Simulation summary

Al₃InN₂PAs in Cm by HSE06 → calculated band gap Eg 0.00 eV
KNaAsH in P3m1, on the lattice of KNaPH by HISS → calculated band gap Eg 1.93 eV
trigonal barium silicide, -1.5% biaxial strain in the (10-10) plane by HSE06 → calculated band gap Eg 0.00 eV; vs measured: unstrained BaSi2 (phase not stated): band gap = 1.3 eV (indirect, approximate)
WN in Pm-3m, -1% biaxial strain in the (001) plane by PBEsol → calculated band gap Eg 0.00 eV
CaAg2Te2 in P-3m1 by LDA → calculated band gap Eg 0.89 eV
TiNb2B4 in Immm by HSE06 → calculated band gap Eg 0.00 eV
Nb₄SiC₂P in P6̄m2 by HISS+SOC → calculated band gap Eg 0.00 eV
ordered CaAuAs₀.₅P₀.₅ in Cm by HSE06 → calculated band gap Eg 0.00 eV
GaIn3As4 in Pmn21 by HSE06 → calculated band gap Eg 0.58 eV; vs measured: In0.75Ga0.25As (alloy, F-43m): band gap = 0.57 eV (12 K, band-to-band photoluminescence peak)
LiSc2BiO6 in R3 by GW (G0W0@HSE06) → calculated band gap Eg 4.27 eV
GaAl₂BN₄ in I4̄2m, at 6 GPa by HSE06 → calculated band gap Eg 4.39 eV
Ba3TiSn2O9 in P-3m1 by RS-DDH → calculated band gap Eg 4.77 eV
CaLaPtCu in Amm2 by HSE12s → calculated band gap Eg 0.00 eV
Li2SrTe2 in P-3m1 by GW (G0W0@r²SCAN) → calculated band gap Eg 3.87 eV
La6MoO12 in R-3, at 4 GPa by r2SCAN → calculated band gap Eg 2.74 eV
ordered Ga₁.₅Al₁.₅NSb₂ in P3m1 by TASK → calculated band gap Eg 0.00 eV